First-principles data

crystal & space group & case & functional & remark & result & experiment \\
\hline
hexagonal tungsten(VI) oxide & P6/mmm, No. 191 & at 10 GPa & GGA-PBEsol & - & theoretical VBM–CBM gap 0.69 eV & WO3 (hexagonal, P6/mmm): optical gap 3.17 eV (nanostructure, hydrothermal nanosheet film grown with 20% ethanol, UV-Vis Tauc plot) \\
Th$_{2}$Zn$_{17}$ & R-3m, No. 166 & - & MACE-MPA-0 (machine-learned potential) & - & elastic stiffness coefficient c$_{44}$ 47.13 GPa; Poisson's ratio (Hill) 0.275; isotropic aggregate V$_{P}$ 4.333 km/s; transverse wave speed c$_{T}$ in a polycrystalline solid 2.415 km/s; θ$_{D}$ from the mean sound velocity 314.0 K & - \\
Nb$_{3}$TaO$_{8}$ & Cmmm, No. 65 & - & GGA-PBEsol & - & E$_{f}$ -2.66 eV/atom & - \\
LiCl & P63mc & at 4 GPa & GW (G0W0@PBE) & - & theoretical E$_{g}$ (direct) 9.166 eV & LiCl (NaCl structure, Fm-3m) at ambient pressure: band gap 9.4 eV \\
lead(II) sulfide (PbS) & - & nanosheet, on the lattice of PbSe & HSE & - & IP 5.13 eV & - \\
L12 Fe$_{3}$Ge & - & -0.5% uniaxial strain along [110] & PET-OMat-S (machine-learned potential) & - & atomic volume 12.0 Å3/atom & unstrained Fe3Ge (P63/mmc): volume 12.21 Å³/atom (diffraction) \\
La$_{2}$Y$_{2}$Lu$_{2}$O$_{9}$ & P3m1, No. 156 & - & GGA-PBE & - & effective mass of electrons 1.95 m₀ & - \\
Li8TiGeO8 & Amm2 & on the lattice of Li8SiGeO8 & PBEsol0 & - & theoretical E$_{g}$ (direct) 7.103 eV & - \\
ScAlN$_{2}$ & C2/m, No. 12 & -0.8% biaxial strain in the (010) plane & GGA-PBE & - & theoretical VBM–CBM gap 0.73 eV & - \\
SrAgMnAs$_{2}$ & I-4m2, No. 119 & - & optB88-vdW & - & mean density of states in a window of roughly ±0.2 eV centred on E$_{F}$ 0.267 states/eV per atom; electron spin polarization in an energy window around E$_{F}$ 72.25 %; largest atomic spin magnetic moment 3.707 μB & - \\
SnBiSbS$_{4}$ & R3m, No. 160 & - & DFT-LDA & doubtful: it relaxed to a cell whose proportions differ from the given one's by over 8%; without LO-TO splitting & top zone-centre optical mode 322 1/cm & - \\
WMoSe$_{4}$ & Pmma, No. 51 & +1% biaxial strain in the (001) plane & PBE+D3(BJ) & doubtful & static k value 13.7 & - \\
TiCu & C2/m, No. 12 & - & r²SCAN & - & mean density of states in a window of roughly ±0.2 eV centred on E$_{F}$ 0.974 states/eV per atom; electron spin polarization in an energy window around E$_{F}$ -2.39 %; largest atomic spin magnetic moment 0.639 μB & - \\
2H-ScCuO2 & P63/mmc & +1.6% biaxial strain in the (0001) plane & HSE & doubtful: the step to a band edge, which was taken from another method's bands, may not hold here & theoretical E$_{g}$ (direct) 3.879 eV & unstrained ScCuO2 (3-layer polytype, R-3m): optical gap 3.88 eV (powder, UV-vis absorption spectra) \\
TaNbC$_{2}$ & P-6m2, No. 187 & P-6m2 order with 33% unlike pairs & GGA-PBE & - & atomic volume 13.2 Å3/atom & - \\
ScAl3N4 & Cm & - & SCAN & doubtful & orientationally averaged effective hole mass (harmonic average) 2.024 m₀ & - \\